| formula | symmetry | system | experiment | theory | remark | result |
|---|---|---|---|---|---|---|
| HfSTe | P3m1, trigonal | uniaxially strained by -2% along [112̄0] | - | DFT-LDA | - | density of states within about 0.2 eV of the Fermi level 0.268 states/eV per atom; mean Fermi velocity 4.264 10⁵ m/s |
| TiTaFe2 | Fm-3m | - | - | r²SCAN | doubtful | density of states within about 0.2 eV of the Fermi level 0.576 states/eV per atom; mean Fermi velocity 4.141 10⁵ m/s; spin polarisation near the Fermi level 47.57 %; shear modulus (Hill average) 91.56 GPa; Young's modulus (Hill average) 232.7 GPa; elastic constant C11 311.5 GPa |
| Si₇Ge₃Sn₄ | R3m, rhombohedral | - | - | PET-OMAD-S (machine-learned potential) | without LO-TO splitting | top optical phonon 458 cm⁻¹ |
| wurtzite InAs | P63mc | +2% biaxial strain in the (0001) plane | InAs (P63mc): highest zone-centre phonon 217.2 cm⁻¹ (nanostructure, 78 K, Raman scattering) | GFN1-xTB (tight binding) | without LO-TO splitting | top optical phonon 225 cm⁻¹ |
| AlGa₂As₃ | Imm2, orthorhombic | - | - | GGA-PBE | - | shear modulus (Hill average) 40.32 GPa; Young's modulus (Hill average) 99.72 GPa |
| Ti₄B₃C | Pm, monoclinic | +2.4% (001) biaxial strain | - | GGA-PBE | - | longest distance from B to its first shell of neighbours 1.805 Å; strain normal to the (001) plane -1.135 % |
| RbMnTe2 | I-4m2 | -1.5% biaxial strain in the (001) plane | - | GGA-PBEsol | doubtful | energy relative to the unstrained cell 0.689 meV/atom |
| Al₂BiLaO₆ | R32, rhombohedral | - | - | r²SCAN | - | calculated smallest direct gap 3.318 eV |
| Co₅Fe₃ | Pm, monoclinic | - | - | AM05 | - | density of states within about 0.2 eV of the Fermi level 0.815 states/eV per atom; spin polarisation near the Fermi level -43.68 %; largest spin moment on one atom 2.579 μB |
| pyrochlore TaAgO₃ | - | - | - | r²SCAN | - | calculated band gap 1.4 eV |
| InI | - | 2D sheet | - | PBEsol+SOC | - | calculated smallest direct gap 2.102 eV |
| ZnO | - | uniaxially strained by -1% along [112̄0] | - | GGA-PBE | - | energy relative to the unstrained cell 0.484 meV/atom; uniaxial stress, positive in tension -1.157 GPa |
| SnSrAu₂O₄ | P3̄m1, trigonal | +2.4% (101̄0) biaxial strain | - | DFT-LDA | - | calculated band gap 0.0 eV |
| GeZr₂O₆ | C222, orthorhombic | - | - | GW (G0W0 from PBEsol) | - | calculated band gap 6.6 eV |
| C14 Zn₂Ti | - | - | - | LDA (VWN) | doubtful | density of states within about 0.4 eV of the Fermi level 1.105 states/eV per atom |
| WCrSr₂O₆ | Fm3̄m, cubic | - | - | WC | - | density of states within about 0.2 eV of the Fermi level 0.148 states/eV per atom; spin polarisation near the Fermi level -100 %; largest spin moment on one atom 2.207 μB |